Simulation summary

We ran PET-OMat-S (machine-learned potential) on ordered Cd0.25Zn0.75S0.75Se0.25 (space group P3m1) (ε_biax = +4.5% in the (0001) plane, all other strains zero) and found that its lowest zone-centre optic mode frequency (negative when imaginary) is 43.25 cm⁻¹.

We ran CHGNet 0.3.0 (machine-learned potential) on Zr3CN2 (space group Immm) (-2% strain applied along the [001] axis) and found that its strain energy per atom is 2.862 meV/atom and its longitudinal stress in uniaxial tension (+) or compression (−) is -3.767 GPa.

When CrNaK3Cl6 (space group R-3m) (P = 8 GPa) is calculated with GGA-PBEsol, the D(E) averaged from about 0.4 eV below to about 0.4 eV above E_F is 0.198 states/eV per atom, the electron spin polarization in an energy window around E_F is 99.97 % and the maximum local spin moment is 3.553 Bohr magnetons.

In experiments on In3Ni2 (P-3m1), the formation enthalpy is -104 kJ/mol (at 298 K). When In3Ni2 (space group P-3m1) is calculated with PET-OMat-S (machine-learned potential), the E_f is -0.17 eV per atom.